Ti2ZrBa3O9 in #25, -1% uniaxial strain along [001] by DFT (r2SCAN) → mean atomic volume 13.6 Å³/atom
SnIn2MgO6 in #187 by MACE-MPA-0 (machine-learned potential) → mean atomic volume 13.2 Å³/atom
NiPt3Ti4Ge4 in #160, +1.5% biaxial strain in the (0001) plane by DFT (PBEsol) → mean atomic volume 17.0 Å³/atom
Pd4Se3S5 in #146, +0.8% biaxial strain in the (0001) plane by DFT (r2SCAN) → mean atomic volume 18.6 Å³/atom
CuMgO2 in #6 by SevenNet-0 (machine-learned potential) → mean atomic volume 12.6 Å³/atom
zinc sulfide in #186, started as P63mc (form 1) by Stillinger-Weber (force field) → mean atomic volume 19.8 Å³/atom; vs experiment: volume 19.78 Å³/atom (16-layer polytype, diffraction)
Ni2GeSi in #26, +1.5% uniaxial strain along [100] by DFT (PBEsol) → mean atomic volume 12.5 Å³/atom
TiWCN in #10 by PET-OMat-S (machine-learned potential) → mean atomic volume 10.0 Å³/atom
HgCdMgSe3 in #156 by DFT (r2SCAN) → mean atomic volume 28.2 Å³/atom
TiNi in #139 by DFT (PBEsol) → mean atomic volume 13.0 Å³/atom; vs experiment: TiNi (P21/m): volume 13.70 Å³/atom (diffraction)
PrCr4C4 in P42/n by DFT (PBE) → mean atomic volume 10.6 Å³/atom
AlGa5N6 in #157, +4.5% biaxial strain in the (0001) plane by DFT (PBEsol) → mean atomic volume 12.0 Å³/atom